SG4 gives CdCu$_{2}$GeTeSSe$_{2}$ (space group No. 8) an average volume per atom of 23 Å³/atom.
TM gives MoWVSi$_{6}$ (space group No. 42) an average volume per atom of 13 Å³/atom.
PET-OMat-S (machine-learned potential) predicts that Ba2ZnSeO6 (space group Fm-3m) has an average volume per atom of 13 Å³/atom.
DFT-r2SCAN predicts that Hf3NbCN3 (space group P4/mmm) has an average volume per atom of 12 Å³/atom.
MACE-MPA-0 (machine-learned potential) gives HgPbNa$_{2}$Cl$_{6}$ (space group No. 146) an average volume per atom of 28 Å³/atom.
MS-PBEl gives AuAg$_{2}$Na$_{3}$F$_{6}$ (space group No. 12) an average volume per atom of 16 Å³/atom.
DFT (LDA) predicts that antiperovskite Mg$_{3}$NSb has an average volume per atom of 16 Å³/atom.
DFT (LDA) gives NaRb2TlF6 (space group R-3) an average volume per atom of 16 Å³/atom.
DFT (LDA) gives RhMoV$_{6}$ (space group No. 65) an average volume per atom of 13 Å³/atom.
r²SCAN+D3(BJ) gives ordered W$_{0.75}$Mo$_{0.25}$S$_{0.5}$Se$_{1.5}$ (space group No. 156) an average volume per atom of 20 Å³/atom.
PET-MAD-S 1.6 (machine-learned potential) gives Sr$_{2}$PoS (space group No. 123) an average volume per atom of 34 Å³/atom.
DFT-HSE06 predicts that CuSrP (space group No. 216) has an average volume per atom of 24 Å³/atom.
PET-MAD-S 1.6 (machine-learned potential) gives B$_{3}$N$_{2}$As (space group No. 119) an average volume per atom of 8 Å³/atom.
PET-MAD-S 1.6 (machine-learned potential) gives Ga$_{2}$MgSiN$_{4}$ (space group No. 121) an average volume per atom of 11 Å³/atom.
DFT (LDA) predicts that CuAl (space group No. 191) (+1.2% uniaxial deformation along [1-100]) has an average volume per atom of 14 Å³/atom. Measurements on unstrained CuAl (C2/m) find a volume of 14.03 Å³/atom (diffraction).
mBEEF gives TaHfGe (space group No. 129) an average volume per atom of 18 Å³/atom.